Computed values

According to HSE06+D3, Bi2O2Se [I4/mmm, tetragonal] has a volume of 18 Å³ per atom. In experiments on it, the volume is 18.49 Å³/atom (diffraction).
According to DFT (LDA), TlAgTe2 [I-4m2] has a volume of 27 Å³ per atom. When TlAgTe2 (I-4m2) is measured, the volume is 29.23 Å³/atom (diffraction).
According to DFT (r2SCAN), Lu5Ge3 [P63/mcm] has a volume of 23 Å³ per atom.
At the rev-vdW-DF2 level, Sc5Ga3 [P63/mcm, hexagonal] shows a volume of 21 Å³ per atom.
According to r²SCAN+rVV10, TmPt3 [Pm-3m] has a volume of 16 Å³ per atom. When TmPt3 (Pm-3m) is measured, the volume is 16.48 Å³/atom (diffraction).
At the r²SCAN0 level, AuTeI [P21/c, monoclinic] shows a volume of 35 Å³ per atom. Experimentally, it has a volume of 32.36 Å³/atom (diffraction).
At the r²SCANh level, B20 FeGe [P213] shows a volume of 14 Å³ per atom. Measurements on it find a volume of 12.89 Å³/atom (diffraction).
At the BLYP level, layered perovskite Sr2RuO4 [I4/mmm] shows a volume of 14 Å³ per atom. Experimentally, it has a volume of 13.55 Å³/atom (100 K, diffraction).
At the B3LYP level, cotunnite (PbCl2) [Pnma, orthorhombic] shows a volume of 30 Å³ per atom. Measurements on PbCl2 (Pnma) find a volume of 25.91 Å³/atom (diffraction).
At the PBE+D3 level, WB4 [P63/mmc, hexagonal] shows a volume of 8 Å³ per atom.
At the DFT (r2SCAN) level, monazite LaPO4 shows a volume of 13 Å³ per atom. As measured, it has a volume of 12.74 Å³/atom (diffraction).
At the r²SCANh level, CoS2 [Pa-3] shows a volume of 14 Å³ per atom. Experiment gives it a volume of 14.16 Å³/atom (295 K, diffraction).
At the HSE06+D3 level, Heusler Pd2ZrSn shows a volume of 17 Å³ per atom.
At the SCAN level, NaCl-type CsF shows a volume of 27 Å³ per atom. When CsF (Fm-3m) is measured, the volume is 27.11 Å³/atom (diffraction).
According to vdW-DF3-opt2, MgIn2S4 [Imma, orthorhombic] has a volume of 22 Å³ per atom. In the lab, MgIn2S4 (Fd-3m) shows a volume of 21.80 Å³/atom (diffraction).
At the MS2 level, ZrAu2 [I4/mmm] shows a volume of 18 Å³ per atom.
At the hybrid DFT (HSE06) level, rock-salt SrO shows a volume of 17 Å³ per atom. Measurements on SrO (Fm-3m) find a volume of 17.18 Å³/atom (diffraction).
At the BEEF-vdW level, Lu5In3 [P63/mcm] shows a volume of 28 Å³ per atom.
According to revPBE, orthorhombic LaFeO3 [Pnma] has a volume of 13 Å³ per atom. Measurements on it find a volume of 12.11 Å³/atom (diffraction).
At the SCAN level, 9R-BaRuO3 [R-3m, rhombohedral] shows a volume of 14 Å³ per atom. Measurements on it find a volume of 13.78 Å³/atom (diffraction).
At the DFT (LDA) level, orpiment (As2S3) [P21/c, monoclinic] shows a volume of 21 Å³ per atom. In experiments on it, the volume is 23.38 Å³/atom (diffraction).
According to DFT-PBE, hexagonal La2O3 [P-3m1] has a volume of 17 Å³ per atom. Experimentally, La2O3 (Ia-3) has a volume of 18.62 Å³/atom (diffraction).
At the vdW-DF-cx level, YAg2 [I4/mmm] shows a volume of 21 Å³ per atom.
According to MS2, dolomite (CaMg(CO3)2) has a volume of 11 Å³ per atom. As measured, it has a volume of 10.67 Å³/atom (diffraction).